The point defect Zr<sub>V</sub> (site 1 of 2) in Ta<sub>3</sub>NbV<sub>2</sub>C<sub>6</sub> (space group P4mm) (on 1 of 8 sublattice sites) was studied in PBEsol, where its ΔE<sub>sub</sub> equals -0.96 eV.
The point defect Si<sub>Ga</sub> in MgLaPd<sub>2</sub>Ga (space group I-4m2) (on 1 of 5 sublattice sites) was studied in PBEsol, where its ΔE<sub>sub</sub> equals -0.02 eV.
NiC<sub>2</sub>N<sub>2</sub>SeS (space group Cm) was studied in PET-OMat-S (machine-learned potential) (remark: doubtful: it includes the strain energy of another functional's geometry), where its E<sub>mix</sub> (ref. NiC<sub>2</sub>N<sub>2</sub>S<sub>2</sub> and NiC<sub>2</sub>N<sub>2</sub>Se<sub>2</sub>, both C2/m) equals 1.290 meV/atom.
Within r2SCAN+D3(BJ), Sr substituting for V in ilmenite-type CuVO3 (space group R-3) (1 in 8) is found to have a ΔE<sub>sub</sub> of 1.69 eV.
Within HSE06, the point defect Zn<sub>Se</sub><sup>0</sup> (site 3 of 3) in ZnAl<sub>2</sub>Se<sub>3</sub>Te (space group P1) (35-site supercell) is found to have a calculated largest gap near E<sub>F</sub> of 1.677 eV and a calculated energy of the lowest unoccupied state relative to the highest occupied state of 1.677 eV.
The point defect V<sub>Zn</sub><sup>0</sup> (site 3 of 3) in MgPd<sub>6</sub>Zn<sub>5</sub> (space group Cmmm) (36-site supercell) was studied in HSEsol, where its near-Fermi-level density of states (DOS, window half-width ≈ 0.4 eV) equals 0.188 states/eV per atom.
Within r2SCAN+D3(BJ), AgC<sub>4</sub>N<sub>3</sub> (silver(I) tricyanomethanide) (space group Ima2) is found to have a lattice parameter a of 7.853 Å, a lattice constant b of 9.578 Å and a unit cell dimension c of 6.375 Å. In the lab, it shows a = 8.064, b = 9.777, c = 6.279 Å (single crystal, 100 K, single-crystal X-ray diffraction, on the paper's own axes).
Cu<sub>4</sub>NiAgAl<sub>6</sub> (space group I4/mmm) was studied in PET-OMat-S (machine-learned potential) (remark: doubtful: the cell and its end members may not have kept one structure), where its E<sub>mix</sub> (ref. Cu<sub>2</sub>NiAl<sub>3</sub> and Cu<sub>2</sub>AgAl<sub>3</sub>, both P4/mmm) equals 39.01 meV/atom.
Within HSE12s, the (010) face of YWN<sub>3</sub> (space group C2/m) (3.6 Å slab) is found to have a calculated bandgap of 1.84 eV.
Within HSE06, V<sub>2</sub>IrTe<sub>6</sub> (space group C2/m) is found to have a near-Fermi-level density of states (DOS, window half-width ≈ 0.2 eV) of 0.182 states/eV per atom, a spin polarization ratio near the Fermi energy of 12.25 % and a highest spin moment of any atom of 2.010 μB.
The (110) face of ScV<sub>2</sub> (space group I4/mmm) (4.5 Å slab) was studied in LDA, where its near-Fermi-level density of states (DOS, window half-width ≈ 0.2 eV) equals 1.677 states/eV per atom.
The point defect Al<sub>Ag</sub><sup>0</sup> in AgCu<sub>2</sub>Al<sub>2</sub> (space group P4/mbm) (relative to the pure elements, supercell of 40 atoms) was studied in r2SCAN+D4, where its defect formation enthalpy ΔH<sub>f</sub> equals 0.46 eV.
Cu<sub>2</sub>HgSnS<sub>4</sub> (space group Pmn2<sub>1</sub>) was studied in optB88-vdW, where its ΔH<sub>f</sub> equals -0.40 eV atom⁻¹.
Within mBEEF, the (010) face of HfSn<sub>2</sub>GeO<sub>8</sub> (space group Immm) (10.0 Å slab) is found to have an electron affinity χ of 5.88 eV.
The point defect As<sub>O</sub> (next to 2 Ti) in BaTiO<sub>3</sub> (barium metatitanate) (space group Amm2) (on 1 of 24 sublattice sites) was studied in r2SCAN, where its ΔE<sub>sub</sub> equals 8.39 eV.
Within PBEsol, the (110) face of NbMnCoGa (space group F-43m) (6.2 Å slab) is found to have an E<sub>vac</sub> − E<sub>F</sub> of 4.56 eV.
The (11-20) face of RbZnP (space group P-6m2) (8.1 Å slab) was studied in HISS+SOC, where its VBM depth below vacuum equals 3.85 eV.
V5Cr (space group Cmmm) was studied in PBEsol, where its cell volume per atom equals 12.6 A^3/atom.
Ag2In (space group P-62m) was studied in SCAN (remark: doubtful: the k-mesh, or the interpolation on it, may be too coarse), where its near-Fermi-level density of states (DOS, window half-width ≈ 0.4 eV) equals 0.270 states/eV per atom.
The point defect C<sub>O</sub> (2-fold site) in Ba<sub>5</sub>V<sub>5</sub>O<sub>14</sub> (space group P-3m1) (on 1 of 14 sublattice sites) was studied in TM (remark: doubtful: it includes the strain energy of another functional's geometry), where its ΔE<sub>sub</sub> equals 6.06 eV.
Ti<sub>12</sub>Al<sub>2</sub>SnPb (space group P3m1) was studied in optB88-vdW (remark: doubtful: it includes the strain energy of another functional's geometry), where its E<sub>mix</sub> (ref. Ti<sub>6</sub>AlSn and Ti<sub>6</sub>AlPb, both P-3m1) equals 0.427 meV/atom.
B8P2As2Bi3Sb (space group Pm) was studied in HSE06, where its mean Sb–neighbor distance (4 nearest neighbors) equals 2.221 Å and its mean Bi–neighbor distance (4 nearest neighbors) equals 2.277 Å.
Within r2SCAN, La<sub>2</sub>Pt<sub>2</sub>SbP (space group P3m1) is found to have a ΔH<sub>f</sub> of -1.39 eV atom⁻¹.
Within HSE06, YScAu<sub>2</sub>Ge<sub>2</sub> (space group P3m1) is found to have a near-Fermi-level density of states (DOS, window half-width ≈ 0.2 eV) of 0.241 states/eV per atom.
The (110) face of CaYAuAg (space group F-43m) (7.6 Å slab) was studied in vdW-DF-C09 (remark: doubtful), where its near-Fermi-level density of states (DOS, window half-width ≈ 0.2 eV) equals 0.755 states/eV per atom.
Within PBEsol, the (11-20) face of Ba<sub>2</sub>SnTe<sub>3</sub> (space group P-3m1) (11.9 Å slab) is found to have an electron affinity χ of 2.79 eV.
Within rMS-RPBEl, a neutral Mg vacancy in MgLa7 (space group Fm-3m) (32-atom cell, Mg-rich) (remark: doubtful: it includes the strain energy of another functional's geometry) is found to have a defect formation enthalpy ΔH<sub>f</sub> of 1.82 eV.
Sc<sub>4</sub>Pd<sub>2</sub>AuIn (space group R-3m) was studied in r2SCAN, where its lattice parameter a equals 4.777 Å, its unit cell dimension c equals 23.54 Å, its ρ<sub>calc</sub> equals 7.545 g/cm^3, its average nearest-neighbour interatomic distance equals 2.863 Å and its minimum nearest-neighbour distance equals 2.822 Å.
Within LDA, Mo<sub>3</sub>IrPt<sub>2</sub> (space group P2/m) is found to have a near-Fermi-level density of states (DOS, window half-width ≈ 0.4 eV) of 0.618 states/eV per atom.
The point defect As<sub>S</sub> (next to 3 Sn) in ZrSn<sub>3</sub>S<sub>4</sub>Se<sub>4</sub> (space group C2/m) (12.5% As doping) was studied in r2SCAN, where its calculated largest gap near E<sub>F</sub> equals 0.283 eV and its calculated energy of the lowest unoccupied state relative to the highest occupied state equals 0.000 eV.
CuGa<sub>5</sub> (space group I4/mcm) was studied in LAK, where its near-Fermi-level density of states (DOS, window half-width ≈ 0.4 eV) equals 0.283 states/eV per atom.
A neutral Y vacancy in MgY3N (space group Pm-3m) (40-atom cell, from the pure elements) was studied in PET-OMat-S (machine-learned potential), where its defect formation enthalpy ΔH<sub>f</sub> equals 2.07 eV.